DFT results

## Heusler NbCo2Al (Fm-3m)
r2SCAN results
lattice constant a: 5.935 Å
density: 7.553 g/cm³
mean distance to the nearest neighbour: 2.570 Å
shortest distance from Al to its first shell of neighbours: 2.570 Å
longest distance from Al to its first shell of neighbours: 2.570 Å
measured: a = 5.94 Å

## Pb3MgSe2Te2 (R3m), -1% biaxial strain in the (10-10) plane
r2SCAN results
lattice constant a: 4.390 Å
lattice constant c: 43.01 Å
density: 7.425 g/cm³
mean distance to the nearest neighbour: 3.019 Å
shortest distance from Se to its first shell of neighbours: 2.823 Å
longest distance from Se to its first shell of neighbours: 3.150 Å

## Hg1 Te2 Zn1 (P3m1)
r2SCAN results
lattice constant a: 4.467 Å
lattice constant c: 14.80 Å
density: 6.767 g/cm³
mean distance to the nearest neighbour: 2.719 Å
shortest distance from Hg to its first shell of neighbours: 2.806 Å
longest distance from Hg to its first shell of neighbours: 2.821 Å

## K2SeI4 (I4/mmm)
r2SCAN results
lattice constant a: 8.161 Å
lattice constant c: 9.176 Å
density: 3.612 g/cm³
mean distance to the nearest neighbour: 3.070 Å
shortest distance from Se to its first shell of neighbours: 2.823 Å
longest distance from Se to its first shell of neighbours: 2.823 Å

## Mg1 Se2 Te2 Zn3 (P3m1), -1.2% biaxial strain in the (0001) plane
HSE06 results
lattice constant a: 4.175 Å
lattice constant c: 14.11 Å
density: 4.939 g/cm³
mean distance to the nearest neighbour: 2.545 Å
shortest distance from Te to its first shell of neighbours: 2.615 Å
longest distance from Te to its first shell of neighbours: 2.790 Å

## Ca1 O6 Sc2 Sn1 (R3)
r2SCAN results
lattice constant a: 5.447 Å
lattice constant c: 14.52 Å
density: 4.604 g/cm³
mean distance to the nearest neighbour: 2.074 Å

## Pb2 Si3 Sn3 (Amm2), at 1 GPa
r2SCAN results
lattice constant a: 4.364 Å
lattice constant b: 8.702 Å
lattice constant c: 12.56 Å
density: 5.952 g/cm³
mean distance to the nearest neighbour: 2.581 Å
shortest distance from Sn to its first shell of neighbours: 2.625 Å

## Mg2 Se1 Te1 (R-3m)
r2SCAN results
lattice constant a: 4.036 Å
lattice constant c: 19.80 Å
density: 4.551 g/cm³
mean distance to the nearest neighbour: 2.825 Å
shortest distance from Mg to its first shell of neighbours: 2.793 Å
longest distance from Mg to its first shell of neighbours: 2.920 Å